DFT results

Calculations on CuHgO2 (I41/a) with r2SCAN+U yield a formation energy from the elements of -0.60 eV/atom.
Calculations on bixbyite In2O3 (no spin) with r2SCAN yield a formation energy from the elements of -1.85 eV/atom. Measurements on In2O3 (Ia-3) find a formation enthalpy of -925.8 kJ/mol (298 K, Kubaschewski thermochemical tables).
Calculations on HgBeO2 (P1) with r2SCAN+rVV10 yield a formation energy from the elements of -1.63 eV/atom.
Calculations on Nb2V4InSn (Amm2) with r2SCAN yield a formation energy from the elements of -0.15 eV/atom.
Calculations on Hf2TaC (C2) with r2SCAN yield a formation energy from the elements of -0.54 eV/atom.
Calculations on MoO (R3m) with r2SCAN yield a formation energy from the elements of -1.28 eV/atom.
Calculations on ScAs3Se6 (C2/m) with r2SCAN+rVV10 yield a formation energy from the elements of -0.54 eV/atom.
Calculations on SrCuAsF7 (Pc) with r2SCAN+rVV10 yield a formation energy from the elements of -2.75 eV/atom.